Li4Sr3Sb4 (Immm): calculated and measured properties

Density: lab: 4.52 g/cm³ (single crystal, measured density) | calculated: DFT (PBE) 4.47 g/cm³; r2SCAN meta-GGA 4.48 g/cm³; r²SCAN+rVV10 4.55 g/cm³
Volume: lab: 26.35 Å³/atom (diffraction) | calculated: r²SCAN+rVV10 25.8 Å³/atom; r2SCAN meta-GGA 26.2 Å³/atom; DFT (PBE) 26.29 Å³/atom